Computed values

1. BaCo2SbBi in P4/nmm: GGA-PBE cell volume per atom 22.8 A^3/atom
2. FePd in P63/mmc, +1.8% shear strain between [1-100] and [0001]: GGA-PBEsol density of states within about 0.2 eV of the Fermi energy 0.783 states/eV per atom, ⟨v_F⟩ 3.666 10⁵ m/s, spin polarization near E_F -63.55 %, largest single-site spin moment (m_max) 2.839 μB, E_strained − E_unstrained 0.886 meV atom⁻¹, shear stress component 1.198 GPa; vs experiment: unstrained FePd (CuAuI type, P4/mmm): ordered moment 2.85 μB (for Fe)
3. AuCdGe8 in Cmmm: PET-OMat-S (machine-learned potential) Hill shear modulus 13.58 GPa, E_VRH 37.73 GPa
4. TiVO4 in Pmmm, -1.5% biaxial strain in the (001) plane, other dimensions held: GGA-PBE (remark: doubtful) E_strained − E_unstrained 9.454 meV atom⁻¹
5. Na5AlSe2S2 in P21: HSE06@PBE computed band gap E_g 3.38 eV
6. Ge2MnS4, 2D sheet: rev-vdW-DF2 net magnetic moment μ 0.39 Bohr magnetons per atom
7. TiSnSe in P3m1: MACE-MPA-0 (machine-learned potential) cell volume per atom 21.6 A^3/atom
8. GaSb in I-4m2, -1.5% uniaxial strain along [110]: RPBE (remark: without LO-TO splitting) ω_max(Γ) 127 1/cm; vs experiment: GaSb (F-43m): highest zone-centre phonon 226 cm⁻¹ (by Raman scattering, on a bulk sample)